{"formula": "Hf2SiO", "sg": "P6_3/mmc", "case": "+0.5% biaxial strain in the (0001) plane", "xc": "DFT-PBEsol", "remark": "without LO-TO splitting", "top zone-centre optical mode [1/cm]": 458}
{"formula": "Ta3WZr2", "sg": "R-3m", "xc": "EAM (force field)", "remark": "doubtful: it relaxed to a cell whose proportions differ from the given one's by over 8%; without LO-TO splitting", "top zone-centre optical mode [1/cm]": 224}
{"formula": "PdTi2Si2", "sg": "Immm", "xc": "hybrid DFT (HSE06)", "average volume per atom [Å³/atom]": 14.8}
{"formula": "InS", "sg": "Pnnm", "case": "-3.6% biaxial strain in the (100) plane", "measured": "InS (orthorhombic, Pnnm): a = 4.451, b = 10.65, c = 3.946 Å (single crystal, 275 K, single-crystal X-ray diffraction, on the paper's own axes); unstrained InS (Pnnm): density = 5.18 g/cm³", "xc": "DFT (r2SCAN)", "unit-cell parameter a [Å]": 5.068, "length of lattice vector b [Å]": 10.27, "unit-cell parameter c [Å]": 3.819, "ρ_calc [g cm⁻³]": 4.909, "mean nearest-neighbour distance [Å]": 2.508, "minimum distance from S to its nearest neighbors [Å]": 2.508}
{"formula": "InZnCuBa", "sg": "R3m", "xc": "PET-OMAD-S (machine-learned potential)", "modulus of rigidity (Hill average) [GPa]": 13.79, "Young's modulus (Voigt–Reuss–Hill average) [GPa]": 37.41, "C11 [GPa]": 73.91, "C12 [GPa]": 40.97, "C13 [GPa]": 25.41, "C33 [GPa]": 64.30}
{"formula": "AlBP2", "sg": "P3m1", "case": "+0.5% uniaxial strain along [1-100]", "xc": "MS1", "E_strain [meV/atom]": 0.229, "stress along the uniaxial loading direction (positive for tension) [GPa]": 0.970}
{"formula": "Ba2LaNbO6", "sg": "C2/m", "case": "+1% uniaxial strain along [010]", "measured": "unstrained Ba2LaNbO6 (C2/m): volume = 15.61 Å³/atom (300 K, diffraction)", "xc": "PET-MAD-S 1.6+D3(BJ) (machine-learned potential)", "average volume per atom [Å³/atom]": 16.1}
{"formula": "SnTi2", "sg": "P6_3/mmc", "measured": "volume = 17.81 Å³/atom (diffraction)", "xc": "DFT (LDA)", "average volume per atom [Å³/atom]": 17.1}